DFT results

calcium metastannate (1 0 1) [Imma], top layer Ca, then 2 O, from the bulk band edges by HSE06 -> ionization potential (IP) 5.86 eV [measured: CaSnO3 (Pnma): ionisation energy 8.207 eV (film, 17 nm, in situ UPS)]
CaVO3 [P-1], (010) surface, ending in O over Ca, from the bulk band edges by HSE06 -> ionization potential (IP) 3.77 eV
barium cobalt niobate (01-12) [P-3m1], top layer half a plane of O, then BaNbO, from the bulk band edges by HSE06 -> ionization potential (IP) 5.59 eV
AuInSe₂ (1 0 5) [I-42m], top layer Se, then Au and In, from the bulk band edges by HSE06 -> ionization potential (IP) 6.24 eV
C₇H₇NO₅U (0 1 -2) [P-1], top layer H (out of O₂H₃), then O₂H₂ (out of O₂H₃) and C, from the bulk band edges by r2SCAN+rVV10 -> ionization potential (IP) 6.69 eV
Ba5ZrN4F2 [Amm2], (100) surface, ending in Ba2N over ZrN2, from the bulk band edges by HSE06 (remark: The ionisation energy lies outside the usual range, so it may be wrong) -> ionization potential (IP) 2.03 eV
distrontium cerium oxide (1 1 0) [Pbam], top layer Sr, then O, from the bulk band edges by r²SCAN -> ionization potential (IP) 3.86 eV
AgScCr2O8 [I-4m2], (100) surface, ending in O over O and AgScCr2O4, from the bulk band edges by HSE06 -> ionization potential (IP) 7.23 eV